First-principles data

At the WC level, the (100) surface of β-Ga₂O₃ [C2/m] (slab thickness = 11.9 Å) (remark: doubtful: it includes the strain energy of another functional's geometry) shows a γ_surf of 0.70 J m-2.
At the PET-OMat-S+D3(BJ) (machine-learned potential) level, a neutral cadmium vacancy (VCd) in defect chalcopyrite CdGa₂Se₄ (+3% biaxial (001) strain, 35-atom supercell, elemental reference states) shows a formation energy of 2.88 eV.
At the PBE0 level, InAl2P2As [P3m1] shows a calculated widest gap in the density of states around E_F of 2.761 eV and a calculated E_LUMO − E_HOMO of 2.761 eV.
At the DFT (PBE) level, copper incorporated on the platinum sublattice (CuPt) (site 1 of 2) in Pt₃Fe [P4/mmm] (substitution level 1/24) shows a unit cell dimension a of 3.913 Å, a unit cell dimension c of 3.870 Å, a mean distance between the dopant and its 12 nearest neighbours of 2.729 Å and a relative change in volume per atom of -0.636 %.
According to DFT (PBEsol), ordered Rb₀.₅K₀.₅LaMg₂O₄ [I4/mmm] has an E_form of -2.47 eV/atom.
At the DFT (PBEsol) level, the (001) surface of Ni₃Ga₄ [C2/m] (slab thickness = 9.1 Å) (remark: doubtful) shows an electronic density of states near the Fermi level (within about 0.2 eV) of 0.522 states/eV per atom.
According to optB88-vdW, a sheet of NbSe2 [P63/mmc] (1 layer) has a work function Φ of 5.69 eV. When NbSe2 (P63/mmc) is measured, the work function is 5.9 eV.
At the HSE06 hybrid DFT level, the (110) surface of AlN [Fm-3m] (8.6 Å film) shows a calculated minimum vertical band gap of 2.200 eV. Experiment gives AlN (F-43m) a smallest direct gap of 5.93 eV (film, spectroscopic ellipsometry).
At the DFT (PBE) level, the (100) surface of GeZrO₄ [Cmmm] (slab thickness = 13.1 Å) shows a conduction band minimum below the vacuum level of 6.55 eV.
At the r2SCAN meta-GGA level, a neutral zinc-on-magnesium antisite defect (ZnMg) (site 2 of 2) in ordered Mg₀.₇₅Zn₀.₂₅O [Cmmm] (calculated in a cell of 32 atoms) shows an average outward movement of the atoms coordinating the defect site of 0.023 Å and a max. displacement of host atoms of 0.023 Å.
According to DFT (PBE), ordered Mg₀.₅Cd₀.₂₅Zn₀.₂₅O [P3m1] has a Debye temperature from elastic constants of 400.1 K.
At the DFT (PBEsol) level, sulfur incorporated on the carbon sublattice (SC) (site 2 of 2) in Ta₃Nb₃C₂N [P3] (S doping level: 25%) shows a unit cell dimension a of 5.401 Å, a unit cell dimension c of 4.999 Å, a mean distance between the dopant and its 6 nearest neighbours of 2.336 Å and a relative change in volume per atom of 4.090 %.
At the DFT-LDA level, a (110) film of GeSe2 (about 7 Å thick, with O for the outermost Se) shows a work function Φ of 4.95 eV.
At the DFT (PBEsol) level, the (112̄0) surface of CeNiAs [P6₃/mmc] (slab thickness = 6.1 Å) (remark: doubtful) shows an electronic density of states near the Fermi level (within about 0.2 eV) of 2.094 states/eV per atom and a near-E_F spin polarization of 71.08 %.
According to DFT (PBEsol), the (001) surface of RhNi2Al3 [C2/m] (12.4 Å film) has an electronic density of states near the Fermi level (within about 0.2 eV) of 0.523 states/eV per atom.
According to rev-vdW-DF2, a neutral gold-on-scandium antisite defect (AuSc) in ScAuGe [P6₃mc] (calculated in a cell of 36 atoms) has an electronic density of states near the Fermi level (within about 0.4 eV) of 0.253 states/eV per atom.
At the HSE03 level, the (010) surface of ordered Ge₀.₅Si₀.₅O₂ [Cmmm] (slab thickness = 15.3 Å) shows a calculated band gap of 3.81 eV.
According to DFT (PBE), a sheet of SnPtSSe₃ [Pm] (layer count 1) (remark: doubtful: it includes the strain energy of another functional's geometry) has an E_form of -0.37 eV/atom.
According to r2SCAN meta-GGA, Ca₂Pb₃Sn₂Sb [P4̄m2] (remark: doubtful: it includes the strain energy of another functional's geometry) has an enthalpy of mixing ΔH_mix from the P4̄m2 end members Ca₂Pb₃Sn₃ and Ca₂Pb₃Sb₃ of 1.473 meV per atom.
According to PBE+rVV10L, the (112̄0) surface of Ge₄Si₃C [P3m1] (slab thickness = 9.5 Å) (remark: doubtful: it includes the strain energy of another functional's geometry) has a γ_surf of 0.84 J m-2.
According to r2SCAN meta-GGA, Zn substituting for B in Li3BN2 [P42/mnm] (1 in 4) has a substitution energy E_sub of 5.43 eV.
According to PBE+D3(BJ), the (010) surface of MgZn3O4 [Amm2] (7.8 Å film) (remark: doubtful: the cell's symmetry or starting geometry may have kept it from a lower structure) has a VBM depth below vacuum of 5.55 eV.
At the PET-OMat-S (machine-learned potential) level, Hf₂Nb₄B₅ [C2] shows a volume of 13.9 A^3/atom.
At the WC level, Sn substituting for P in β-Li3PO4 [Pmn21] (1 in 4) shows a calculated widest gap in the density of states around E_F of 4.233 eV and a calculated E_LUMO − E_HOMO of 0.000 eV. As measured, undoped Li3PO4 (Pnma) has an optical gap of 8.37 eV (single crystal, 78 K, optical absorption edge at K = 100 cm-1).